When Ga$_2$InZnAs$_3$Te (Pc) is calculated with hybrid DFT (HSE06), the calculated band gap is 1.2 eV. We ran r²SCAN+rVV10 on AlGa$_5$Sb$_5$As (Pmm2) and found that its volume is 27 Å³/atom. We ran hybrid DFT (HSE06) on InZn$_2$CuO$_4$ (P-3m1) and found that its calculated least direct gap is 2.45 eV. We ran DFT (r2SCAN) on sodium yttrium orthosilicate (NaYSiO$_4$) (Pnma) and found that its volume is 13 Å³/atom. Experimentally, NaYSiO4 (Pna21) has a volume of 13.04 Å³/atom (diffraction). We ran r²SCAN+U, at 300 K with vibrations on VTi$_2$O$_5$ (C2/c) and found that its volume at 300 K with vibrations by r2SCAN+U is 10.79 Å³ per atom. We ran r²SCAN+rVV10 on Y3AsTe3 (I4132) and found that its volume is 31 Å³/atom. When Mo$_2$ZnO$_4$ (C2/m) is calculated with r²SCAN+U, the net moment is 0.0 μB/atom. When Ga$_8$CuAg$_{15}$B$_8$O$_{32}$ (C2) is calculated with r²SCANh, the calculated band gap is 1.5 eV. When a (10-14)-oriented Zn$_4$Ba$_4$Ge$_{19}$ surface (R3c) is calculated with DFT (r2SCAN) (remark: may be polar), the surface energy is 0.8 J/m2. When HgZn13Ga2Al2S16Cl8 (P-4) is calculated with hybrid DFT (HSE06), the calculated band gap with spin-orbit coupling is 2.85 eV. We ran DFT (r2SCAN) on Ga$_2$AuCuO$_4$ (P-6m2) and found that its bulk modulus is 177 GPa. When the (010) surface of LiBi3O8 (Cmmm) is calculated with r²SCAN+rVV10, the ionization energy is 7.9 eV.